{"compound": "N₄Na₄WZn", "space_group": "I222", "method": "HSE06", "calculated lowest direct bandgap [eV]": 3.18, "calculated SOC-corrected band gap [eV]": 2.75, "mass density [g/cm³]": 4.57, "ΔE vs. competing phases [meV per atom]": 28}
{"compound": "K8Na7MoC16", "space_group": "Pm", "method": "r2SCAN", "formation energy [eV per atom]": 0.20}
{"compound": "Na₄O₅Sb₂", "space_group": "P1̄", "method": "r2SCAN", "incompressibility [GPa]": 41}
{"compound": "BaMgO₂", "space_group": "P3₁21", "method": "r²SCAN+U", "net magnetic moment μ [μB/atom]": 0.00}
{"compound": "Cl₄F₂N₃Nb₄Ti₂", "space_group": "C2/m", "system": "(001) slab", "method": "r²SCAN+D4", "work function [eV]": 4.00}
{"compound": "InO₅ScSi", "space_group": "Pnma", "system": "(100) slab", "method": "r2SCAN", "γ_surf [J/m^2]": 0.86}
{"compound": "Cu₄Dy₂Na₂S₉Sc₂", "space_group": "C2/m", "method": "DD-RSH-CAM", "remark": "4f levels left out", "calculated bandgap [eV]": 1.80}
{"compound": "Ir5Pt2", "space_group": "R-3m", "system": "(0001) surface", "method": "r2SCAN", "remark": "on (0001), next to Pt", "r2SCAN energy of H₂ fragments coadsorbed on neighboring sites [eV]": -0.57}
{"compound": "GeMg₆Se₈", "space_group": "Fm3̄m", "method": "HSE06", "calculated lowest direct bandgap [eV]": 0.83}
{"compound": "Co₄Ni₁₆OsPt₁₉", "space_group": "I4̄", "method": "r2SCAN", "G-modulus [GPa]": 101, "Young modulus [GPa]": 264}
{"compound": "B₅MgNaTbZr₂", "space_group": "P3̄m1", "method": "r²SCAN+rVV10", "surface energy weighted by Wulff facet area fractions [J/m^2]": 0.87, "relative area of the most exposed facet family in the Wulff construction [%]": 69, "ECS flatness": 4.45, "elongation of the equilibrium crystal habit": 1, "formation energy of a 5 nm nanoparticle [eV per atom]": -0.577}
{"compound": "Be₂CuInTe₄", "space_group": "I4̄2m", "method": "HSE06+D3", "average volume per atom [Å^3/atom]": 25.0}
{"compound": "NdFeO3", "space_group": "Pnma", "method": "r²SCAN+U", "formation energy [eV per atom]": -2.81, "experiment": "formation enthalpy = -1360 kJ/mol (compiled experimental thermochemistry)"}
{"compound": "Sn5O(AsO4)6", "space_group": "R-3", "method": "r2SCAN", "average volume per atom [Å^3/atom]": 16.2}
{"compound": "GaN", "space_group": "P42/mnm", "method": "HSE06", "formation energy [eV per atom]": -0.51, "experiment": "GaN (P63mc): formation enthalpy = -160 kJ/mol"}
{"compound": "SrGa6Al6O19", "space_group": "P63mc", "method": "r2SCAN", "G-modulus [GPa]": 100, "Young modulus [GPa]": 256}